## trigonal tellurium, +0.8% (0001) biaxial strain
rev-vdW-DF2 results
remark: doubtful: the gap is so narrow that the bands may be crossed or inverted
theoretical minimum direct energy gap: 0.095 eV
measured: unstrained Te (P3121): band gap 0.34 eV (crystalline Te)

## ordered Mg0.5Cd0.5Se (#160)
PBE results
Voigt–Reuss–Hill shear modulus: 15.50 GPa
E_Hill: 41.72 GPa
C11: 70.83 GPa
C12: 35.06 GPa
C13: 30.00 GPa

## Ta-Mo-Ir-Co compound TaMoIrCo5 (#38)
SevenNet-0 (machine-learned potential) results
remark: without LO-TO splitting
ω_max(Γ): 241 1/cm

## ordered AlP0.5Sb0.5 (#123)
PBEsol results
density of electronic states g(E) within roughly 0.2 eV on either side of the Fermi level: 0.510 states/eV per atom

## ordered Sn0.4Si0.6 (#12), +1.2% shear deformation between [001] and [010]
r²SCAN results
ΔE vs. the undeformed cell: 0.623 meV/atom
shear stress τ: 0.657 GPa

## MoW3S2Se6, 2D form, both in-plane lattice constants changed by +3%
LAK results
remark: doubtful
EA: 4.16 eV

## NaYBi6 (P4/mmm)
PBEsol results
unit-cell edge length a: 4.818 Å
c-axis lattice parameter: 9.987 Å
density ρ: 9.782 g/cc
mean distance to the closest neighbouring atom: 3.407 Å
minimum distance from Na to its nearest neighbors: 3.407 Å
maximum first-shell Na–neighbour separation r_max: 3.482 Å

## titanium niobium oxide TiNbO4 (#65), -3% (100) biaxial strain
PET-OMAD-S (machine-learned potential) results
ΔE vs. the undeformed cell: 37.72 meV/atom
avg. in-plane stress (+ = tension): -19.71 GPa

## GaSbSeTe2, sheet
rSCAN results
theoretical minimum direct energy gap: 1.164 eV

## CaNbO2S (P4/mmm), on the lattice of SrNbO2S
PBE results
C33: 188.7 GPa
C44: 24.46 GPa
ν_VRH: 0.297

## L12 TiZn3, uniaxially strained by +2% along [110]
r²SCAN results
density of electronic states g(E) within roughly 0.2 eV on either side of the Fermi level: 0.670 states/eV per atom
average Fermi velocity: 3.884 10⁵ m/s

## ordered Cd0.2Zn0.8O (#119)
r²SCAN results
hole effective mass (harmonic mean over directions): 0.412 m_e

## hafnium tin oxide HfSnO4 (#123), at 4 GPa
PET-OMat-S+D3(BJ) (machine-learned potential) results
V/N: 10.8 Å^3/atom

## γ-GaSe (R3m), -2% biaxial strain in the (0001) plane
optB88-vdW results
V/N: 25.3 Å^3/atom
measured: unstrained GaSe (P63/mmc): volume 24.24 Å³/atom (diffraction)

## InGaPSb (#17)
PBE results
V/N: 28.1 Å^3/atom

## Ti2TaNi2PdGe3 (#38), +1.5% (001) biaxial strain
PBEsol results
V/N: 14.4 Å^3/atom